formula; symmetry; system; experiment; theory; remark; result
Ta₂PdS₆; C2/m; -; Ta2PdS6 (C2/m): band gap = 0.82 eV (nanostructure, 3 layers); rVV10; -; calculated band-gap energy 0.0 eV
MnIr₂Ga₄; R3̄m; -; -; GGA-PBEsol; without LO-TO splitting; highest Γ-point phonon frequency 248 cm⁻¹
Sc₄C₂SbAs; P6̄m2; -0.5% biaxial strain in the (11-20) plane; -; r²SCAN; -; "density of states within about 0.2 eV of the Fermi energy 0.261 states/eV per atom; strain energy per atom 0.340 meV per atom; mean biaxial stress (tension positive) -0.801 GPa"
Mg₂Pt₄AlGa₃; Fmm2; -; -; r²SCAN; -; density of states within about 0.4 eV of the Fermi energy 0.337 states/eV per atom